Calculated properties

Crystal; Space group; System; measured; Functional; Remark; Result
Ga2PAs; P3m1; (11-20) surface, 5.9 Å film; -; GGA-PBEsol; -; valence band maximum below the vacuum level 5.5 eV
ZnAl2O4 spinel; Fd-3m; Mg substituting for Zn, 1 in 4; -; HSE06 hybrid DFT; -; "computed largest gap near EF 6.397 eV; computed HOMO-LUMO energy gap ΔEHL 6.397 eV"
Hf2TiC3; P-3m1; -; -; GGA-PBEsol; -; "a 3.201 Å; cell parameter along the c axis 7.803 Å; mass density 10.57 g/cm3; mean nearest-neighbour (NN) spacing 2.248 Å; shortest interatomic contact 2.210 Å"
rocksalt NbC; -; (1 1 0) face, film thickness 11.0 Å; NbC (Fm-3m): mean surface energy = 2.35 J/m²; GGA-PBEsol; -; specific surface energy 3.4 J/m²
WS2; P63/mmc; sheet, 2 layers; WS2 (R3m): ionisation energy = 5.74 eV (film, 1 layer); PBE+D3(BJ); -; valence band maximum below the vacuum level 5.3 eV
PbSe; Cmcm; two-dimensional crystal, 3-layer-thick film; -; rev-vdW-DF2; -; cleavage energy Ecl 0.4 J/m²
β-Ti3Au; Pm-3n; Hf substituting for Ti, 16.7% Hf; -; WC; -; N(E) within ~0.4 eV of EF 1.108 states/eV per atom
Cu3Al2; -; (001)-oriented slab, t_film ≈ 10 Å, surface ∥ parent {103}_tet, Sn replacing the outermost Al; -; r2SCAN meta-GGA; doubtful; N(E) within ~0.2 eV of EF 0.285 states/eV per atom
HfV2H4; I4_1/a; -; -; DFT-LDA; doubtful: it includes the strain energy of another functional's geometry; ΔEf -0.5 eV/atom
CdO; Fm-3m; -; volume = 12.94 Å³/atom (diffraction); PBE+D3; -; V/N 14 Å³/atom
ZnCdHg2S4; P-42m; -; -; r2SCAN meta-GGA; -; V/N 24 Å³/atom
Ag; -; (1 1 1) face, film thickness 9.6 Å; -; r²SCAN+rVV10; -; N(E) within ~0.2 eV of EF 0.295 states/eV per atom
Ba2HfO4; I4/mmm; (0 0 1) face, film thickness 13.6 Å; -; DFT-LDA; -; valence band maximum below the vacuum level 3.4 eV
ZrSnS3Se; P3m1; neutral S-on-Sn antisite, 24-atom cell; -; DFT-LDA; -; "computed largest gap near EF 0.363 eV; computed HOMO-LUMO energy gap ΔEHL 0.363 eV"
LiRhO2; I4_1/amd; point defect Cd_Li, site fraction 1/8; -; HSE06 hybrid DFT; -; "computed largest gap near EF 2.165 eV; computed HOMO-LUMO energy gap ΔEHL 0.000 eV"
Hf8BN3O4; R-3m; -; -; GGA-PBEsol; -; N(E) within ~0.4 eV of EF 0.327 states/eV per atom
RuNiAl2; P4/mmm; -; -; GGA-PBEsol; -; ΔEf -0.7 eV/atom
monoclinic CoGe; -; (1 0 0) face, film thickness 11.4 Å; -; GGA-PBEsol; -; N(E) within ~0.2 eV of EF 0.717 states/eV per atom
AlIr; R-3m; -; -; PBE+SOC; -; "N(E) within ~0.2 eV of EF 0.528 states/eV per atom; mean Fermi speed 6.652 10⁵ m/s"
rucklidgeite (PbBi2Te4); R-3m; sheet, 2 layers; -; DFT-LDA; -; valence band maximum below the vacuum level 5.2 eV
1T-HfS2; -; two-dimensional crystal, 4-layer-thick film; -; vdW-DF-cx; -; valence band maximum below the vacuum level 6.4 eV
Ta2Nb2AsP3; C2; -; -; PET-OMAD-S (machine-learned potential); -; "Voigt–Reuss–Hill shear modulus 96.93 GPa; Young's modulus (Voigt–Reuss–Hill average) 247.6 GPa; νH 0.277"
willemite-II Si3N4; I-43d; point defect In_Si, site fraction 1/12; -; GGA-PBE; doubtful; "net μ_spin per cell 0.006 μB; largest local spin magnetic moment μ_spin 0.000 μB"
Sn3GeO8; Cmmm; neutral Sn vacancy (site 1 of 2), 24-atom cell; -; GGA-PBEsol; doubtful; net μ_spin per cell 3.969 μB
ordered CsBr0.5I0.5; P4/mmm; (1 1 0) face, film thickness 9.3 Å; -; GGA-PBE; doubtful: it includes the strain energy of another functional's geometry; specific surface energy 0.1 J/m²
Cd5MgS5Se; P31m; -; -; r2SCAN meta-GGA; -; "a 7.214 Å; cell parameter along the c axis 6.783 Å; mass density 4.484 g/cm3; mean nearest-neighbour (NN) spacing 2.516 Å; shortest interatomic contact 2.463 Å"
SnGe3Se2Te2; Cm; (0 1 0) face, film thickness 6.2 Å; -; GGA-PBEsol; -; specific surface energy 0.4 J/m²
LaScSb; I4/mmm; (1 0 0) face, film thickness 9.0 Å; -; GGA-PBEsol; -; specific surface energy 1.1 J/m²
Si4GeC2Sn; Cm; -; -; GFN1-xTB (tight binding); -; V/N 17 Å³/atom
IrRhPd2; C2/m; (0 1 0) face, film thickness 5.4 Å; -; GGA-PBEsol; -; computed band-gap energy 0.0 eV
BAlNP; R3m; (11-20) face, film thickness 4.7 Å; -; WC; doubtful: it includes the strain energy of another functional's geometry; specific surface energy 1.7 J/m²
Li2TaSbO6; R-3; point defect V_Ta^{×}, 40-atom supercell; -; GGA-PBE; -; "net μ_spin per cell 5.002 μB; largest local spin magnetic moment μ_spin 0.476 μB"